Simulation summary

Within r²SCAN+rVV10, the Bi4O7 (-112) surface in P-1, triclinic (remark: perhaps lowered by a distortion) is found to have a surface energy per unit area of 0.8 J/m².
SrCaSi in Pnma, orthorhombic was studied in HSE, where its phonon thermal conductivity in the direction of highest conductivity at 300 K from HSE06 Boltzmann transport calculations equals 2.49 W m⁻¹ K⁻¹.
Within HSE06, on the structure from r²SCAN, Sr2MgWO6 in I4/m is found to have an ε∞ (HSE06) of 3.87.
Experimentally, CaAl4O7 (C2/c) has a volume of 12.42 Å³/atom (295 K, diffraction). Within HSE, grossite CA2 is found to have a volume of 12 Å³/atom.
Ta8CN7 in Fm-3m, cubic was studied in r²SCAN, where its width of the energy window where the principal components of Re ε differ in sign equals 0.00 eV, its CIELAB chroma equals 2, its CIELAB L* equals 93.6, its CIE a* equals 1, its b* equals 1 and its lowest principal plasma energy equals 7.89 eV.
Within r²SCAN+rVV10, the (110) surface of cubic BAs in F-43m is found to have a surface energy per unit area of 1.8 J/m².
Within HSE, ZnAlAsS in R3m, rhombohedral is found to have a theoretical E_gap of 2.2 eV.
Within r²SCAN+U, usovite-type Ba2CaCuV2F14 (remark: the magnetic order is undecided) is found to have a maximum on-site magnetic moment of 1.50 Bohr magnetons, a net magnetization of 0.13 T and an energy of the lowest non-ferromagnetic order relative to the ferromagnetic state of -20 meV per magnetic atom.